First-principles data

Crystal  Space group  System  experimental value  Functional  Remark  Result
As₂SiO₅  Cmc2₁  -  -  DFT-PBE  doubtful  lattice constant b 5.035 Å
CoFeF₄  Cmmm  -2.4% uniaxial strain along [010]  -  DFT-PBE  -  lattice constant b 6.627 Å; density 4.348 g/cm³; mean distance to the nearest neighbour 2.007 Å
AlB₃N₄  Amm2  -  -  rVV10  doubtful  lattice constant b 13.09 Å
VBiCs₂O₄  C2  -  -  DFT-PBE  doubtful  lattice constant b 10.06 Å
Li2S3  Cmc21  -  -  DFT-r2SCAN  doubtful  lattice constant b 7.877 Å
Sn₈CuAu  C222  -1% uniaxial strain along [100]  -  DFT-PBEsol  doubtful: the k-mesh, or the interpolation on it, may be too coarse  lattice constant b 11.72 Å; lattice constant c 6.441 Å; density 8.355 g/cm³; mean distance to the nearest neighbour 2.772 Å; shortest distance from Au to its first shell of neighbours 2.859 Å; longest distance from Au to its first shell of neighbours 2.883 Å
In2GeSiO7  Cm  -  -  DFT-PBEsol  -  lattice constant b 8.770 Å; lattice constant c 4.848 Å; density 5.352 g/cm³; mean distance to the nearest neighbour 1.764 Å; β of the conventional cell 102.0 °
VTe₂  -  2D sheet  -  DFT-PBEsol  doubtful  lattice constant b 6.099 Å
GeS  -  2D sheet  -  DFT-PBE  doubtful  lattice constant b 4.466 Å
As₄Se₃S₃  -  2D sheet, +1% uniaxial strain along a shortest lattice vector  -  DFT-PBE  -  lattice constant b 11.69 Å; mean distance to the nearest neighbour 2.332 Å; height between the outermost atoms 2.753 Å; shortest distance from As to its first shell of neighbours 2.279 Å; longest distance from As to its first shell of neighbours 2.453 Å; transverse strain in the plane -0.219 %
FeNaO₂  C2/m  -1% biaxial strain in the (001) plane  -  DFT-PBEsol  doubtful  lattice constant b 2.921 Å
SiO₂  Pna2₁  +2.4% uniaxial strain along [001]  -  DFT-PBEsol  doubtful  lattice constant b 7.022 Å
α-Ga  -  -  a = 4.511, b = 7.645, c = 4.517 Å (diffraction, on the paper's own axes)  DFT-PBEsol  doubtful  lattice constant b 7.590 Å
AgPd₂  Cmcm  at 8 GPa  -  DFT-PBEsol  doubtful  lattice constant b 11.67 Å
CuAuCs₂O₄  Amm2  -  -  DFT-PBEsol  -  lattice constant b 5.234 Å; lattice constant c 12.11 Å; density 5.361 g/cm³; mean distance to the nearest neighbour 2.120 Å
NbTaO₅  Pm  -  -  DFT (LDA)  doubtful  lattice constant b 3.807 Å; mean distance to the nearest neighbour 1.892 Å; shortest distance from O to its first shell of neighbours 1.837 Å